YPaTe4 [R-3m, rhombohedral] by r2SCANh => electronic permittivity 12.81, lowest optical vibration at Γ 49 cm⁻¹, highest vibration at Γ, with the longitudinal shift 162 cm⁻¹
CuPt-ordered GaAlAs2 by Boltzmann equation in the hybrid HSE06 => share of the lattice thermal conductivity that is tunnelling between modes at 300 K by the Boltzmann equation in HSE06 0.18 %, ratio of the best direction's lattice thermal conductivity to the worst's at 300 K by the Boltzmann equation in HSE06 1.18, lattice thermal conductivity in its worst direction at 300 K by the Boltzmann equation in HSE06 39.27 W/(m K), mean width of the phonons, as a share of their frequency, at 300 K by the Boltzmann equation in HSE06 0.32 %, mean lattice thermal conductivity at 300 K by the Boltzmann equation in HSE06 44.09 W/(m K), mean lattice thermal conductivity in HSE06 at 300 K in grains of 20 nm 6.7 W/(m K); vs measured: Al0.5Ga0.5As (alloy, F-43m): thermal conductivity = 11 W/(m K) (alloy)
SrLaBi [I4/mmm, tetragonal] by r2SCAN+rVV10 (remark: the magnetic order is undecided) => net magnetic moment 0.22 μB/atom
Na3Ba2Cu2 [R-3m, rhombohedral], spin-orbit: if heavy by r2SCAN meta-GGA => phonon-limited resistivity at 300 K along the best direction 39.75 μΩ cm, ratio of the highest to the lowest resistivity by direction 1.85, phonon-limited resistivity at 77 K by Ziman's formula in r2SCAN, with any correction for spin-orbit coupling 10.63 μΩ cm, rise of the phonon-limited resistivity with temperature at 300 K in r2SCAN, with any correction for spin-orbit coupling 0.340 % per K, Drude lifetime of the electrons at 300 K in r2SCAN, with any correction for spin-orbit coupling 12.2 fs, plasma energy in r2SCAN, with any correction for spin-orbit coupling 2.92 eV
Sr4Pd5ZnP6 [C2/m, monoclinic] by r2SCAN meta-GGA => density 6.11 g/cm³, energy above competing phases 44 meV/atom, cohesive energy 4.04 eV/atom, states at Fermi level 0.28 per eV per atom
lanthanum vanadite [Pnma, orthorhombic] by r2SCAN+U => volume 12.1 Å³/atom; vs measured: volume = 12.08 Å³/atom (diffraction)
magnesium zirconate [R-3, rhombohedral] by evGW0 from r2SCAN => least direct gap by evGW0 7.36 eV
stannite Cu2CdSiTe4 [I-42m, tetragonal], temperature: 600, carriers: electrons, doping: 19 by r2SCAN meta-GGA => rate at which polar phonons scatter electrons in the pure crystal at 600 K 31.0 per ps, electrons' deformation potential 4.5 eV, electronic permittivity, as AMSET was given it 10.8
rhombohedral Lu6MoO12 [R-3, rhombohedral] by r2SCAN meta-GGA => bulk modulus 164 GPa
InAlSb2 [P-4m2] by AMSET without the carriers' screening of phonons (r2SCAN's bands fitted to HSE06's, with spin-orbit coupling) => Seebeck coefficient with 10¹⁹ electrons per cm³ at 900 K by AMSET -337 μV/K, rate at which polar phonons scatter electrons in the pure crystal at 900 K 29.3 per ps
breyite (calcium metasilicate) [P-1, triclinic] by r2SCAN+rVV10 => density 3.13 g/cm³, energy above competing phases 8 meV/atom, cohesive energy 6.41 eV/atom; vs measured: density = 2.9 g/cm³ (wollastonite 1A, X-ray density)
ScTa5C5 [C2/m, monoclinic] by r2SCAN meta-GGA => mean ε2 of the transitions between bands from 800 to 2500 nm 29.2, mean absorption of a small sphere in water from 700 to 1350 nm 5.92 μm² per μm³, mean absorption of a small sphere in water from 400 to 700 nm 12.7 μm² per μm³